First-principles data

| Formula | Space group | System | experiment | Functional | Remark | Result |
|---|---|---|---|---|---|---|
| ordered PbHf<sub>0.5</sub>Ti<sub>0.5</sub>O<sub>3</sub> | Pmm2, No. 25 | - | - | MACE-MPA-0 (machine-learned potential) | - | volume 14.0 Å³/atom |
| cubic BaF2 | Fm-3m | - | density = 4.88 g/cm³ (single crystal), a = 6.196 Å (fluorite, 298 K) | PBEsol | - | density 4.972 g/cm³; mean distance to the nearest neighbour 2.669 Å; lattice constant a 6.164 Å; mean distance from the Ba site to its 8 nearest neighbours 2.669 Å |
| Fe7Mo | Im-3m | on the lattice of Fe7Co | - | LDA (VWN) | - | net magnetic moment 1.64 μB/atom |
| ordered Cd<sub>0.5</sub>Zn<sub>0.5</sub>Ga<sub>2</sub>O<sub>4</sub> | F-43m, No. 216 | -2.4% biaxial strain in the (110) plane | - | HSE06@PBE | - | theoretical band gap 3.63 eV |
| Zr<sub>2</sub>BiNaO<sub>6</sub> | Pmm2, No. 25 | - | - | PBEsol | - | density 6.001 g/cm³; mean distance to the nearest neighbour 2.108 Å; lattice constant a 4.054 Å; lattice constant b 8.291 Å; lattice constant c 4.202 Å; mean distance from the Bi site to its 8 nearest neighbours 2.619 Å |
| MgI<sub>2</sub> | - | freestanding sheet, +1.6% uniaxial strain in its plane, at right angles to a shortest lattice vector | - | PBE+D3(BJ) | - | ionization energy 6.35 eV |
| SnHfS<sub>4</sub> | Pc, No. 7 | - | - | PBEsol | - | density 5.807 g/cm³; mean distance to the nearest neighbour 2.541 Å; lattice constant a 6.055 Å; lattice constant b 6.429 Å; lattice constant c 6.310 Å; β of the conventional cell 97.90 ° |
| Sc<sub>2</sub>O<sub>2</sub>Se | I4/mmm, No. 139 | at 10 GPa | - | HSE06 | - | theoretical smallest direct gap 3.256 eV |
| InGaPSb | R3m | +3% uniaxial strain along [11-20] | - | PBE | - | volume 29.0 Å³/atom |
| LaAg<sub>2</sub>Mg | Fm-3m, No. 225 | - | - | PBE | - | lowest optical phonon at the zone centre (negative if imaginary) 59.75 cm⁻¹ |
| KHF<sub>2</sub> | I4/mcm, No. 140 | +1.2% biaxial strain in the (110) plane | unstrained KHF2 (I4/mcm): volume = 13.68 Å³/atom (diffraction) | LDA | - | volume 12.3 Å³/atom |
| O-form P<sub>2</sub>O<sub>5</sub> | - | - | formation enthalpy = -3096 kJ/mol for P4O10 (orthorhombic, 298 K) | BLYP | doubtful: it includes the strain energy of another functional's geometry | formation energy -1.93 eV/atom |